Calculated properties

Na<sub>2</sub>P<sub>2</sub>Th (#164) | PBEsol (remark: doubtful) | directional harmonic mean hole mass ⟨1/m<sub>h</sub>*⟩⁻¹: 1.105 m_e
In<sub>2</sub>SbTi<sub>5</sub> (#139), (1 0 0) facet, film 8.3 angstroms in thickness | WC | workfunction: 3.78 eV
ilmenite-type GeMgO<sub>3</sub> (#148), Ru on the Ge site (RuGe), 1-in-8 replacement | HSE06 | computed energy gap between occupied and unoccupied states: 2.314 eV | net spin magnetization integrated over the cell: 2 Bohr magnetons | largest atomic spin magnetic moment: 1.621 Bohr magnetons
Al2O3 (Pbcn), V substituting for Al, 12.5% V | r2SCAN | net spin magnetization integrated over the cell: 2 Bohr magnetons | largest atomic spin magnetic moment: 1.602 Bohr magnetons
Co<sub>3</sub>Ni<sub>3</sub>Pd<sub>2</sub> (#160), (11-20) facet, film 6.4 angstroms in thickness | r2SCAN | magnetic moment per atom: 1.12 Bohr magnetons per atom
C<sub>2</sub>N<sub>2</sub>Ti<sub>5</sub>V<sub>3</sub> (#8) | LDA (remark: doubtful: it includes the strain energy of another functional's geometry) | formation enthalpy: -1.14 eV/atom
Ga<sub>4</sub>Pt<sub>3</sub>SnSr<sub>2</sub> (#115), neutral Pt vacancy defect (VPt) (5-fold site), simulation box of 30 atoms | SOGGA | density of electronic states g(E) within roughly 0.4 eV on either side of the Fermi level: 0.461 states/eV per atom
Fe4CoPt3 (I4/mmm) | PBEsol | polycrystalline shear wave velocity: 2.660 km s⁻¹ | Debye temperature derived from elastic moduli: 378.1 K
Ni3AgIn2 (P-6m2) | LDA | density of electronic states g(E) within roughly 0.4 eV on either side of the Fermi level: 0.745 states/eV per atom
GaN<sub>5</sub>Sc<sub>2</sub>Y<sub>2</sub> (#160), neutral interstitial N (N<sub>i</sub>), 30-site supercell, all Δμ = 0 relative to the elemental phases | r2SCAN | defect formation enthalpy ΔH<sub>f</sub>: 2.29 eV
HfTaNiSi2 (C2/m) | HSE06 (remark: doubtful: it includes the strain energy of another functional's geometry) | formation enthalpy: -0.82 eV/atom
NbV<sub>5</sub> (#164) | PET-OMat-S (machine-learned potential) | formation enthalpy: 0.04 eV/atom
RbPO3 (P21/c) | r2SCAN | atomic volume: 16.6 Å3/atom [expt.: volume 16.50 Å³/atom (diffraction)]
Al<sub>5</sub>IrNi<sub>2</sub>Rh<sub>2</sub> (#160), (11-20) facet, film 4.2 angstroms in thickness | HSE06 | workfunction: 4.89 eV
rock-salt PbPo, neutral antisite Po on the Pb sublattice (PoPb), simulation box of 32 atoms | TPSS (remark: doubtful) | net spin magnetization integrated over the cell: 0.007 Bohr magnetons | largest atomic spin magnetic moment: 0.002 Bohr magnetons
Ba<sub>2</sub>LaO<sub>6</sub>Ta (#148), Lu on the Ta site (LuTa), 1-in-4 replacement | PBEsol (remark: doubtful: the moment doesn't fit the electron count, so bands are partly filled on this k-mesh) | net spin magnetization integrated over the cell: 1 Bohr magnetons | largest atomic spin magnetic moment: 0.155 Bohr magnetons